At the PET-MAD-S 1.6 (machine-learned potential) level, HfAuIn (#216) shows an isotropic aggregate VP of 3.741 km s⁻¹, a polycrystalline shear wave velocity of 1.819 km s⁻¹ and a Debye characteristic temperature from elastic data of 216.9 K. According to DFT (PBEsol), Mg₆SeTe₅ (#146) (+1% biaxial strain in the (10-10) plane) has a calculated band-gap energy of 2.12 eV. At the SG4 level, ScTaIr₂ (#6) shows an average DOS within approximately ±0.2 eV of the Fermi level of 0.639 states/eV per atom and a ⟨vF⟩ of 4.481 10⁵ m/s. At the r2SCAN-L level, CaPbCl4 (P4/mmm) shows a calculated lowest direct bandgap of 4.229 eV. When unstrained Hg3Se2Cl2 (I213) is measured, the band gap is 3.2 eV (diffuse reflectance). According to PBEsol+D3(BJ), Hg₃Se₂Cl₂ (#199) (on the lattice of Hg3Te2Cl2) has a calculated lowest direct bandgap of 1.792 eV. According to HISS, Sc₂Pd₂Zn (#71) has a calculated band-gap energy of 0.00 eV. At the SevenNet-0 (machine-learned potential) level, RbAsS2 (Cc) (-1% biaxial strain in the (010) plane) shows a volume per atom of 34.5 Å³ per atom. According to hybrid DFT (HSE06), MnNiPdSe₆ (#149) (remark: not the ground state) has an average DOS within approximately ±0.2 eV of the Fermi level of 0.229 states/eV per atom, a near-EF spin polarization of 65.65 % and a largest on-site spin moment of 3.663 μB. According to DFT (PBEsol), NbRh (P2/m) (at 6 GPa) (remark: without LO-TO splitting) has a highest Γ-point phonon frequency of 228 cm⁻¹. At the DFT (PBEsol) level, Ga₂AlAs₃ (#156) shows a lowest optical phonon frequency at Γ (imaginary shown as negative) of 37.59 cm⁻¹. According to hybrid DFT (HSE06), TiMo₂TaSi₄ (#25) (+3% uniaxial strain along [010], other dimensions held) has a calculated band-gap energy of 0.00 eV. According to DFT (r2SCAN), Ti₂CSi MAX phase (+1.5% biaxial strain in the (0001) plane, other dimensions held) has an average DOS within approximately ±0.2 eV of the Fermi level of 0.387 states/eV per atom, a ΔE vs. the undeformed cell of 7.107 meV/atom and an average in-plane stress (tensile positive) of 5.620 GPa. According to DFT (r2SCAN), InLaTe₂ (#160) has a calculated density of 5.530 g/cm^3, an average nearest-neighbor distance ⟨dNN⟩ of 3.282 angstrom, a cell length a of 4.628 angstrom, a length of lattice vector c of 24.72 angstrom and an average distance from the La site to its 6 nearest neighbors of 3.244 angstrom. At the PET-MAD-S 1.6+D3(BJ) (machine-learned potential) level, InAsS₄ (#82) shows a lowest optical phonon frequency at Γ (imaginary shown as negative) of 80.89 cm⁻¹, a directionally averaged lattice thermal conductivity κL at room temperature of 2.902 W/(m K), a lattice thermal conductivity perpendicular to the c axis at room temperature of 2.553 W/(m K), a lattice thermal conductivity κL along c at room temperature of 3.600 W/(m K) and a mean κ_lat of the monoisotopic crystal at room temperature of 2.918 W/(m K). According to AM05, Mg₄TeSe₃ (#221) has a calculated lowest direct bandgap of 1.272 eV. At the EAM (force field) level, TiCu₂ (#191) shows a K0 of 103 GPa.